Simulation summary

r2SCAN+D4 predicts that Hg2(OH)F3·H2O [Pm, No. 6] has an average volume per atom of 12.2 Å³/atom.

DFT-r2SCAN gives Hf2PTe [P6_3/mmc, No. 194] an average volume per atom of 20.9 Å³/atom.

DFT-r2SCAN predicts that the Ca-Zn-Al compound CaZnAl2 [Cmcm, No. 63] has an average volume per atom of 19.7 Å³/atom.

r2SCAN+rVV10 gives Zr3AsTe3 [P6_3/m, No. 176] an average volume per atom of 28.7 Å³/atom.

DFT-r2SCAN predicts that the Li-Cu-Zn compound LiCu3Zn2 [P-62m, No. 189] has an average volume per atom of 12.3 Å³/atom.

r2SCAN+rVV10 gives lead lanthanum sulfide (PbLa2S4) [P-4, No. 81] an average volume per atom of 24.1 Å³/atom.

r2SCAN+rVV10 predicts that RbSbO2 [C2/c, No. 15] has an average volume per atom of 20.3 Å³/atom.

DFT-r2SCAN gives sodium scandium fluoride (NaScF4) [P4/nbm, No. 125] an average volume per atom of 11.8 Å³/atom. In the lab, NaScF4 (P31) shows a volume of 12.50 Å³/atom (293 K, diffraction).

DFT-r2SCAN predicts that sodium aluminum selenide (NaAlSe2) [I-42d, No. 122] has an average volume per atom of 26.2 Å³/atom. Experiment gives NaAlSe2 (C2/c) a volume of 24.88 Å³/atom (diffraction).

optB86b-vdW gives Ta2BSe2 [P-3m1, No. 164] an average volume per atom of 17.9 Å³/atom.

DFT-r2SCAN predicts that the V-Mo-Fe compound VMoFe [I4mm, No. 107] has an average volume per atom of 13.7 Å³/atom.

r2SCAN+rVV10 gives tantalum molybdenum sulfide (TaMoS4) [P3m1, No. 156] an average volume per atom of 18.8 Å³/atom.

r2SCAN+rVV10 predicts that K2GeH6 [Fm-3m, No. 225] has an average volume per atom of 13.1 Å³/atom.

r2SCAN+rVV10 gives ζ-Nb4C3 an average volume per atom of 12.4 Å³/atom.

DFT-PBEsol predicts that thorium cobalt germanide (ThCoGe3) [I4mm, No. 107] has an average volume per atom of 17.8 Å³/atom.

DFT-r2SCAN predicts that calcium iridium phosphide (Ca2Ir3P) [R-3m, No. 166] has an average volume per atom of 16.9 Å³/atom.

r2SCAN+U predicts that ZnMnO2 [Pmc21] has an average volume per atom of 12.6 Å³/atom.

DFT-r2SCAN gives lithium gold indium germanide (Li4Au2InGe) [P-4m2, No. 115] an average volume per atom of 15.8 Å³/atom.

DFT-r2SCAN gives magnesium tin nitride (MgSnN2) [Pna2_1, No. 33] an average volume per atom of 13.9 Å³/atom.

DFT-r2SCAN gives PdIn2Te3 [P-3m1] an average volume per atom of 26.9 Å³/atom.

DFT-r2SCAN gives potassium lanthanum hafnium oxide (KLaHf2O6) [Cm, No. 8] an average volume per atom of 13.7 Å³/atom.

DFT-r2SCAN predicts that the Pt-In-Ga compound PtInGa [F-43m, No. 216] has an average volume per atom of 19.8 Å³/atom.

DFT-r2SCAN predicts that potassium lithium niobium oxide (K4LiNb3O10) [P6_3mc, No. 186] has an average volume per atom of 16.1 Å³/atom.

DFT-r2SCAN gives lithium silicide (Li7Si2) [P6/mmm, No. 191] an average volume per atom of 14.8 Å³/atom.